Simulation summary

CaRuSi3 (Cmmm) / optB86b-vdW (remark: doubtful: it includes the strain energy of another functional's geometry) / formation energy: -0.42 eV per atom
HfTi7O16 (P1), uniaxially strained by +1% along [001] / PET-MAD-S 1.6 (machine-learned potential) / volume: 11.0 Å³ per atom
Ca4PS2Cl (I4/mmm) / r2SCAN / formation energy: -2.19 eV per atom
CrNi2 (Pnma) / MACE-MPA-0 (machine-learned potential) / shear modulus (Hill average): 91.72 GPa / Young's modulus (Hill average): 234.7 GPa / Poisson's ratio (Hill average): 0.280 / longitudinal speed of sound in a polycrystal: 5.969 km/s / transverse speed of sound in a polycrystal: 3.302 km/s / elastic Debye temperature: 490.3 K
MnGeO3 (C2/c), spins ferromagnetic / PBEsol+U / net magnetic moment: 1.00 μB per atom
GdNiIn2 (Cmcm) / PBEsol / lattice constant a: 4.308 Å / lattice constant b: 10.30 Å / lattice constant c: 7.327 Å / density: 9.106 g/cm³ / mean distance to the nearest neighbour: 2.705 Å [lab value: a = 4.335, b = 10.452, c = 7.327 Å (on the paper's own axes)]
CaAg2S2 (P-3m1), at 20 GPa / HSE03 / calculated band gap: 1.99 eV
SrZrO3 (Cmcm), [100], [001] shear strain component = +3.6% / HSE06 / mean distance to the nearest neighbour: 2.186 Å / shortest distance from O to its first shell of neighbours: 2.086 Å / longest distance from O to its first shell of neighbours: 2.100 Å